ZnGeAs2 (Ama2, orthorhombic)
functional: PET-OMAD-S (machine-learned potential)
average volume per atom: 23 Å³/atom
experimental value: ZnGeAs2 (I-42d): volume 22.40 Å³/atom (diffraction)

Sn2MnMo3C2 (P3m1, trigonal)
functional: PBEsol
average volume per atom: 14 Å³/atom

MnFe3PtNi (Pmm2), at 7.5 GPa
functional: PBEsol
remark: doubtful
average volume per atom: 11 Å³/atom

LuSeO3F (P-1, triclinic)
functional: r2SCAN
average volume per atom: 16 Å³/atom

Mn3P4 (Immm, orthorhombic)
functional: PBEsol
average volume per atom: 12 Å³/atom

Ni2CoMo2Si4 (P3m1, trigonal)
functional: PBEsol
average volume per atom: 14 Å³/atom

Ni2Zr3HfGe2Si2 (Cm, monoclinic), -4.5% biaxial strain in the (010) plane
functional: PBEsol
average volume per atom: 15 Å³/atom

SbIn3S4Te2 (Cm, monoclinic), +1.6% uniaxial strain along [001]
functional: PET-OMAD-S+D3(BJ) (machine-learned potential)
average volume per atom: 29 Å³/atom

GaCr2C MAX phase (P63/mmc, hexagonal), +2% uniaxial strain along [0001]
functional: r2SCAN
average volume per atom: 11 Å³/atom

Al3YB2N6 (P3m1, trigonal), at 10 GPa
functional: PET-MAD-S 1.6 (machine-learned potential)
average volume per atom: 10 Å³/atom

RhRuSr8O12 (R-3, rhombohedral)
functional: r2SCAN
average volume per atom: 15 Å³/atom

InAlSbAs (P3m1)
functional: optB88-vdW
average volume per atom: 30 Å³/atom

B8 BeTe, at 20 GPa
functional: WC
average volume per atom: 16 Å³/atom

Ni5Si (Cmmm, orthorhombic), +1.6% biaxial strain in the (001) plane
functional: PET-OMat-S (machine-learned potential)
average volume per atom: 11 Å³/atom

C22H14N2 (P21/c, monoclinic)
functional: LDA
average volume per atom: 8 Å³/atom
experimental value: volume 9.59 Å³/atom (293 K, diffraction)

GaTaZrC (P-3m1, trigonal), P-3m1 order with 0% unlike pairs
functional: r2SCAN
average volume per atom: 16 Å³/atom